Simulation summary

Q: What does rev-vdW-DF2 give for trigonal Ge<sub>3</sub>Se<sub>2</sub>Te [No. 156]?
A: The min. optical phonon freq. at Γ (imag. as negative) is 59.14 cm^-1.

Task: estimate the r²SCAN result for orthorhombic Mo<sub>2</sub>Ru<sub>3</sub>IrCo<sub>2</sub> [No. 25].
Answer: theoretical density 12.61 g/cm³, average nearest-neighbour interatomic distance 2.609 Å, lattice parameter a 3.761 Å, lattice parameter b 3.774 Å, unit-cell edge length c 7.472 Å and ⟨d⟩ from the Mo site to its 12 NNs 2.657 Å

Q: What does PET-OMat-S+D3(BJ) (machine-learned potential) give for Sb2TeSeS [C2/m]?
A: The K<sub>0</sub> is 31 GPa.

Task: estimate the BEEF-vdW result for orthorhombic W<sub>2</sub>Co<sub>2</sub>Ni<sub>3</sub> [No. 65].
Answer: net magnetization 0.59 μ_B/atom

Task: estimate the r2SCAN+rVV10 result for Ca2CrO4 [I4/mmm].
Answer: DOS near E<sub>F</sub> (about ±0.2 eV) 0.352 states/eV per atom, spin polarization P close to the Fermi level 100 % and highest spin magnetic moment among all atomic sites 1.940 μB

Q: What does M06-SX give for orthorhombic N (elemental nitrogen) [No. 20] (P = 0.5 GPa)?
A: The strong-absorption edge at α = 10 × 10⁴ cm⁻¹ is 10.90 eV, the reflectance (589 nm) is 2.545 %, the refractive index at a wavelength of 589 nm is 1.380, the optical constant k at λ = 589 nm is 0.000, the refractive index at a wavelength of 193 nm is 1.447 and the optical constant k at λ = 193 nm is 0.000.
As measured, N2 (solid) at ambient pressure has a refractive index of 1.22 (at 488 nm, 60 K).

Q: What does r²SCAN give for tetragonal Ti<sub>4</sub>Mn<sub>3</sub>Fe [No. 123] (biaxial ε<sub>∥</sub> = +3%, (100) plane)?
A: The DOS near E<sub>F</sub> (about ±0.2 eV) is 1.010 states/eV per atom and the average in-plane stress (tensile positive) is 10.59 GPa.

Q: What does HSE06 give for tetragonal Au<sub>5</sub>Cu<sub>3</sub> [No. 123]?
A: The DOS near E<sub>F</sub> (about ±0.2 eV) is 0.201 states/eV per atom.

Q: What does HSE06 give for monoclinic YSc<sub>4</sub>GaN<sub>6</sub> [No. 10]?
A: The calculated band gap is 1.35 eV.

Task: estimate the HSE12 result for U2SbN2 [P-3m1].
Answer: average volume per atom 19.0 Å³/atom
Experimentally, U2SbN2 (I4/mmm) has a volume of 18.67 Å³/atom (diffraction).

Q: What does PBEsol give for K2PdS2 [Cmc21]?
A: The E<sub>form</sub> is -0.93 eV/atom.

Q: What does r²SCAN give for monoclinic Mg<sub>2</sub>Ta<sub>2</sub>O<sub>7</sub> [No. 12] (uniaxial strain ∥ [100]: -1%)?
A: The CBM effective mass is 1.81 mₑ.

Task: estimate the HSE06 result for trigonal Sr<sub>2</sub>MgS<sub>3</sub> [No. 164].
Answer: lattice parameter a 4.071 Å, unit-cell edge length c 9.984 Å, theoretical density 3.427 g/cm³ and average nearest-neighbour interatomic distance 2.844 Å

Task: estimate the PET-OMat-S (machine-learned potential) result for monoclinic Ni<sub>2</sub>CoAuSe<sub>8</sub> [No. 12].
Answer: K<sub>0</sub> 43 GPa

Q: What does optB86b-vdW give for hexagonal Zr<sub>3</sub>O [No. 182] (biaxial ε<sub>∥</sub> = -0.5%, (0001) plane)?
A: The DOS near E<sub>F</sub> (about ±0.2 eV) is 0.720 states/eV per atom.

Task: estimate the r²SCAN result for Be2Zn2STe3 [R3m].
Answer: average volume per atom 23.3 Å³/atom

Q: What does r²SCAN give for monoclinic Pt<sub>3</sub>S<sub>3</sub>TeSe<sub>2</sub> [No. 8]?
A: The DOS near E<sub>F</sub> (about ±0.2 eV) is 0.143 states/eV per atom.

Q: What does r²SCAN give for AgHg5Cu [Imm2] (on the lattice of AgAu5Cu)?
A: The DOS near E<sub>F</sub> (about ±0.2 eV) is 0.296 states/eV per atom.

Task: estimate the PET-OMat-S (machine-learned potential) result for tetragonal CrPt<sub>4</sub>CoP [No. 123].
Answer: min. optical phonon freq. at Γ (imag. as negative) 67.57 cm^-1

Q: What does PBEsol give for cubic Hf<sub>3</sub>Sn [No. 223] (at the lattice parameters of Nb<sub>3</sub>Sn)?
A: The DOS near E<sub>F</sub> (about ±0.2 eV) is 1.059 states/eV per atom, the shear modulus (VRH average) is 69.43 GPa, the VRH-averaged elastic modulus E is 187.3 GPa, the elastic constant C<sub>11</sub> is 379.0 GPa, the elastic constant C<sub>12</sub> is 120.8 GPa and the elastic constant C<sub>44</sub> is 44.62 GPa.

Task: estimate the r²SCAN result for CsBe4Sb3 [P4/mmm].
Answer: average volume per atom 23.6 Å³/atom

Task: estimate the PBEsol result for orthorhombic HfNb<sub>2</sub>Pd<sub>15</sub>Si<sub>3</sub> [No. 65].
Answer: average volume per atom 15.1 Å³/atom

Task: estimate the r2SCANh result for triclinic ZnInGaSe<sub>3</sub>Te [No. 1] (P1 ordered phase, 50% dissimilar pairs).
Answer: calculated band gap 1.74 eV

Task: estimate the HSE12s result for monoclinic NbMoAs<sub>4</sub> [No. 10] ([010]–[001] shear strain: +1.5%).
Answer: calculated band gap 0.00 eV